First-principles data

Within PET-OMat-S (machine-learned potential), CaAgGaAl2 in I4mm is found to have a volume of 20.4 Å3/atom.
Within HSE06, TaWSiC3 in P3m1 is found to have an enthalpy of formation of 0.23 eV/atom.
Within r2SCAN, HfTi5Mo2Ga4 in C2/m, No. 12 ((001)-plane biaxial strain: +2.4%) is found to have a frequency of the lowest Γ-point optical mode (negative values denote imaginary frequencies) of 81.22 1/cm.
Within LDA, K3H2Br in P-3m1, No. 164 is found to have a volume of 24.7 Å3/atom.
Within PBEsol, gallium monoxide in Immm, No. 71 ((001)-plane biaxial strain: +4.5%) is found to have a unit-cell edge length a of 3.425 angstrom, a cell parameter along the b axis of 4.153 angstrom, a cell length c of 8.030 angstrom, a crystallographic density D_x of 4.984 g/cm³, a ⟨d_NN⟩ of 1.966 angstrom and a minimum distance from O to its nearest neighbors of 1.966 angstrom.
Within HSE06, Ca4Mg2Te5S in C2/m is found to have a hole effective mass (harmonic mean over directions) of 0.391 mₑ, a Hill shear modulus of 27.27 GPa, a VRH-averaged elastic modulus E of 67.51 GPa, a frequency of the highest optical mode at Γ in the computed cell of 254.4 1/cm, a Poisson's ratio ν_H in the Hill approximation of 0.238 and a longitudinal wave velocity of the polycrystalline aggregate of 4.345 km s⁻¹.
Sr2BN2Cl in R-3m, No. 166 was studied in BEEF-vdW, where its bulk modulus B_0 equals 44 GPa.
EuAgSeF in P4/nmm, No. 129 (under uniaxial strain of +2% in the [110] direction) was studied in PBEsol, where its volume equals 18.9 Å3/atom. Experimentally, unstrained EuAgSeF (P4/nmm) has a volume of 19.89 Å³/atom (293 K, diffraction).